Computed values

- Mn4FeRu3Ni4Al4 (P-43m, no. 215), lattice parameters set to Mn4FeRu3Ni4Ga4 values: AM05 density of states within about 0.4 eV of the Fermi energy 0.757 states/eV per atom, degree of spin polarisation around EF 52.30 %, largest on-site spin moment 3.005 Bohr magnetons
- UIr (P21/c): PBEsol density of states within about 0.4 eV of the Fermi energy 2.445 states/eV per atom, degree of spin polarisation around EF 41.30 %, largest on-site spin moment 1.135 Bohr magnetons; vs measured: ordered moment = 0.6 μB (for U)
- TiMo2S8 (C2/m, no. 12), lattice parameters set to ZrMo2S8 values: LDA density of states within about 0.4 eV of the Fermi energy 0.356 states/eV per atom
- VO2 (vanadium dioxide) (P2_1/c, no. 14): revTPSS density of states within about 0.4 eV of the Fermi energy 0.366 states/eV per atom, degree of spin polarisation around EF 98.92 %, largest on-site spin moment 1.030 Bohr magnetons
- Mn3Fe6Ni4Pd2 (P-1, no. 2): r2SCAN density of states within about 0.4 eV of the Fermi energy 0.688 states/eV per atom, degree of spin polarisation around EF -53.60 %, largest on-site spin moment 3.475 Bohr magnetons
- Ba3Sc2HfO9 (P-3m1, no. 164): r2SCAN density of states within about 0.4 eV of the Fermi energy 0.797 states/eV per atom
- MgZrRuRh (P-42m, no. 111): r²SCAN+rVV10 density of states within about 0.4 eV of the Fermi energy 0.480 states/eV per atom
- Li3VSe4 (Imm2): vdW-DF-cx density of states within about 0.4 eV of the Fermi energy 0.190 states/eV per atom, degree of spin polarisation around EF -13.88 %, largest on-site spin moment 0.671 Bohr magnetons
- NbW3Se5Te3 (P3m1, no. 156), +1.5% uniaxial strain parallel to [0001]: r²SCAN+rVV10 density of states within about 0.4 eV of the Fermi energy 0.249 states/eV per atom, elastic strain energy 0.701 meV/atom, σ (uniaxial, tension positive) 0.629 GPa
- La3Pd4Cd4 (Immm, no. 71): optB88-vdW density of states within about 0.4 eV of the Fermi energy 0.590 states/eV per atom
- NbMnSe5 (P2_1/m, no. 11): rVV10 (remark: not the ground state) density of states within about 0.4 eV of the Fermi energy 0.436 states/eV per atom, degree of spin polarisation around EF 23.75 %, largest on-site spin moment 3.366 Bohr magnetons
- CoPt4 (I4/mmm, no. 139), FM spin arrangement: r2SCAN density of states within about 0.4 eV of the Fermi energy 1.089 states/eV per atom, degree of spin polarisation around EF -23.60 %, largest on-site spin moment 2.190 Bohr magnetons